{"compound": "MgTiIr2", "space_group": "Fm-3m, No. 225", "method": "DFT (LDA)", "heat of formation [eV per atom]": -0.8}
{"compound": "SrLuOsH7", "space_group": "P3m1", "method": "DFT-r2SCAN", "heat of formation [eV per atom]": -0.6}
{"compound": "InTeI", "space_group": "Cmc21", "method": "rev-vdW-DF2", "heat of formation [eV per atom]": -0.4}
{"compound": "Ba2NF", "space_group": "P-3m1, No. 164", "method": "r2SCAN+rVV10", "heat of formation [eV per atom]": -2.0}
{"compound": "antiperovskite Ca3SnO", "space_group": "Pm-3m", "method": "r2SCAN+rVV10", "heat of formation [eV per atom]": -1.8}
{"compound": "MgGa2Br8", "space_group": "C2/m, No. 12", "method": "r2SCAN+rVV10", "heat of formation [eV per atom]": -1.1}
{"compound": "Rh2TlP2", "space_group": "I4/mmm, No. 139", "method": "DFT-r2SCAN", "heat of formation [eV per atom]": -0.6}
{"compound": "LuSe3", "space_group": "P4/nmm, No. 129", "method": "r2SCAN+rVV10", "heat of formation [eV per atom]": -1.3}
{"compound": "K2CN2 (potassium cyanamide)", "space_group": "C2/m, No. 12", "method": "HSE06+D3", "heat of formation [eV per atom]": -0.6}
{"compound": "Si3O4NCl", "space_group": "Cm, No. 8", "method": "DFT-r2SCAN", "heat of formation [eV per atom]": -2.4}
{"compound": "K2TiS3", "space_group": "Cmcm, No. 63", "method": "DFT-HSE06", "heat of formation [eV per atom]": -1.5}
{"compound": "TcOF5", "space_group": "Pna21, No. 33", "method": "r2SCAN+rVV10", "heat of formation [eV per atom]": -2.0}
{"compound": "LiMgIn", "space_group": "P3m1", "method": "DFT-r2SCAN", "heat of formation [eV per atom]": -0.2}
{"compound": "SnO", "space_group": "Pnma", "method": "optB86b-vdW", "heat of formation [eV per atom]": -1.3, "measured": "SnO (P4/nmm): formation enthalpy -285.8 kJ/mol, or -1.481 eV/atom (298 K, Barin thermochemical tables)"}
{"compound": "Ru3Al2B2", "space_group": "Cmmm", "system": "no spin", "method": "DFT-r2SCAN", "heat of formation [eV per atom]": -0.2}
{"compound": "LiCuS", "space_group": "Cmme, No. 67", "method": "r2SCAN+D4", "heat of formation [eV per atom]": -0.8}
{"compound": "Ta2BSe2", "space_group": "P-3m1, No. 164", "method": "optB86b-vdW", "heat of formation [eV per atom]": -0.8}
{"compound": "PtSnSe", "space_group": "Pca21, No. 29", "method": "DFT-r2SCAN", "heat of formation [eV per atom]": -0.6}
{"compound": "RbGeIBr2", "space_group": "Amm2", "method": "r2SCAN+rVV10", "heat of formation [eV per atom]": -1.1}
{"compound": "Ce2O3(CO3)", "space_group": "Cmcm, No. 63", "system": "spin polarization neglected", "method": "r2SCAN+rVV10", "heat of formation [eV per atom]": -2.9}
{"compound": "PaTe", "space_group": "Pm-3m, No. 221", "method": "r2SCAN+rVV10", "heat of formation [eV per atom]": -0.8}
{"compound": "cinnabar (mercury sulfide)", "method": "r2SCAN+rVV10", "heat of formation [eV per atom]": -0.2, "measured": "formation enthalpy -58.2 kJ/mol (298 K, red form)"}
{"compound": "LiMgBN2", "space_group": "I-4m2, No. 119", "method": "vdW-DF3-opt2", "heat of formation [eV per atom]": -1.0}
{"compound": "LiNiH3", "space_group": "Cmcm, No. 63", "method": "DFT-r2SCAN", "heat of formation [eV per atom]": -0.2}
{"compound": "NaI2F", "space_group": "P-6m2, No. 187", "method": "DFT-r2SCAN", "heat of formation [eV per atom]": -1.3}
{"compound": "PtGaAl", "space_group": "F-43m, No. 216", "method": "DFT-PBEsol", "heat of formation [eV per atom]": -0.7}
{"compound": "RbYHg4", "space_group": "P6/mmm, No. 191", "method": "DFT-r2SCAN", "heat of formation [eV per atom]": -0.4}
{"compound": "BiSbO3", "space_group": "C2, No. 5", "method": "r2SCAN+rVV10", "heat of formation [eV per atom]": -1.4}
{"compound": "Rb3Nb3O6(BO3)2", "space_group": "P31m", "method": "DFT-PBEsol", "heat of formation [eV per atom]": -2.6}
{"compound": "Li2ZnMo2N4", "space_group": "R-3m", "method": "DFT-r2SCAN", "heat of formation [eV per atom]": -0.6}
{"compound": "NaTi2O3", "space_group": "P-3m1, No. 164", "method": "DFT-r2SCAN", "heat of formation [eV per atom]": -2.7}
{"compound": "LuAlF6", "space_group": "Pca21, No. 29", "method": "DFT-r2SCAN", "heat of formation [eV per atom]": -4.0}